Q: What does HSE06 give for Li$_6$Sn$_2$O$_7$ in C2/c?
A: The computed direct gap E$_g$^dir is 4.05 eV.

Q: What does HSE06 give for Os$_2$Si$_3$ (osmium sesquisilicide) in P-4c2?
A: The computed direct gap E$_g$^dir is 1.35 eV, the theoretical density is 11.14 g/cm³ and the decomposition energy ΔE$_d$ (compound minus competing phases) is 34 meV per atom.
In the lab, Os2Si3 (Ru2Si3 type, orthorhombic, Pbcn) shows a band gap of 2.3 eV (300 K, direct). In the lab, Os2Si3 (orthorhombic, Pbcn) shows a density of 11.15 g/cm³ (X-ray density).

Q: What does HSE06+D3 give for CuAlTe$_2$ (copper aluminum telluride) in I-42d?
A: The computed direct gap E$_g$^dir is 2.26 eV, the computed SOC-corrected band gap is 2.05 eV, the theoretical density is 5.46 g/cm³ and the decomposition energy ΔE$_d$ (compound minus competing phases) is -46 meV per atom.
In the lab, it shows a band gap of 2.06 eV (chalcopyrite, 300 K), a band gap of 2.06 eV and a density of 5.5 g/cm³ (chalcopyrite).

Task: estimate the HSE06 result for Ba3(PSe4)(PO4) in P-1.
Answer: computed direct gap E$_g$^dir 2.34 eV

Q: What does HSE06 give for ErMoB4 (erbium molybdenum boride) in Pbam (remark: 4f levels left out)?
A: The computed direct gap E$_g$^dir is 0.65 eV and the computed SOC-corrected band gap is 0.53 eV.

Task: estimate the HSE06 result for ZrS$_3$ (zirconium trisulfide) in P2$_1$/m.
Answer: computed direct gap E$_g$^dir 2.06 eV
In experiments on it, the smallest direct gap is 2.57 eV (ZrSe3 type, single crystal, E perpendicular to b, optical absorption).

Task: estimate the HSE06 result for CdAl$_4$As$_4$S in R3m.
Answer: computed direct gap E$_g$^dir 2.42 eV

Task: estimate the HSE06 result for Ag2HgSiSe2S2 in C2.
Answer: computed direct gap E$_g$^dir 1.42 eV and computed SOC-corrected band gap 1.24 eV

Task: estimate the HSE06 result for Ba$_3$Si$_6$O$_{12}$N$_2$ in P-3.
Answer: computed direct gap E$_g$^dir 6.68 eV

Task: estimate the HSE06 result for CaSbO$_2$Cl in P2$_1$/m.
Answer: computed direct gap E$_g$^dir 4.90 eV

Q: What does HSE06 give for Zn$_2$Sb$_2$O$_7$ in C2/c?
A: The computed direct gap E$_g$^dir is 3.58 eV, the theoretical density is 5.07 g/cm³ and the decomposition energy ΔE$_d$ (compound minus competing phases) is 139 meV per atom.

Q: What does HSE06 give for BaSb$_2$O$_6$ (barium antimonate) in P-31m?
A: The computed direct gap E$_g$^dir is 4.94 eV.

Q: What does HSE06 give for Zn$_2$GeSiP$_4$ in I-4?
A: The computed direct gap E$_g$^dir is 2.07 eV.

Q: What does HSE06 give for As$_2$Se$_5$ (arsenic pentaselenide) in Fdd2?
A: The computed direct gap E$_g$^dir is 2.47 eV.

Task: estimate the HSE06 result for β-BaMo$_2$TeO$_9$.
Answer: computed direct gap E$_g$^dir 4.16 eV and computed SOC-corrected band gap 4.06 eV

Task: estimate the HSE06 result for KBa$_2$IO$_6$ in Fm-3m.
Answer: computed direct gap E$_g$^dir 4.97 eV